Calculated properties

KI in Fm-3m
functional: DFT (PBE)
highest vibrational frequency at Γ including longitudinal-transverse optical splitting: 127 cm^-1
zone-centre longitudinal optic mode frequency: 127 cm^-1
experimental value: zone-centre LO phonon = 139 cm⁻¹ (rock-salt, single crystal, from assignment of second-order Raman spectra)

Heusler Ni2VSn in Fm-3m
functional: revPBE
remark: in its own antiferromagnetic order
net magnetization: 0.00 μB per atom

Pt2Al3 in P-3m1
functional: HSEsol
cell volume per atom: 15.7 A^3/atom

tetragonal B4 La1 in P4/mbm
functional: LAK
formation energy from the elements: -0.56 eV per atom

calcite-type MgCO3
functional: PBE, Reuss's bound, as under hydrostatic pressure
bulk modulus K: 99 GPa
experimental value: bulk modulus = 117 GPa (magnesite, single crystal, high-pressure single-crystal XRD)

cubic Cr2 Se4 Zn1 in Fd-3m
functional: r2SCAN+D4
net magnetization: 0.86 μB per atom
experimental value: saturation moment per atom = 0.8571 μB (spinel, 2 K, magnetisation)

cubic BAs
functional: r2SCAN+D3
isotropic modulus of rigidity: 140 GPa
isotropic Young's modulus: 317 GPa
Poisson's ratio of a randomly oriented polycrystal: 0.134
elastic stiffness coefficient c11: 295 GPa
elastic stiffness coefficient c12: 69.2 GPa
elastic stiffness coefficient c13: 69.2 GPa
experimental value: shear modulus = 128 GPa (zincblende, single crystal, averaged), Young's modulus = 388 GPa (cubic, single crystal), Poisson's ratio = 0.22 (cubic), C11 = 291 GPa (single crystal, 295 K, picosecond interferometry), C12 = 79.5 GPa (zinc blende, single crystal, from C11 and literature bulk modulus)

double perovskite Cs2NaFeCl6
functional: optB86b-vdW
remark: without LO-TO splitting
highest-frequency Γ mode without LO–TO splitting: 283 cm^-1
experimental value: highest zone-centre phonon = 299.7 cm⁻¹ (single crystal, 110 K, polarised Raman scattering)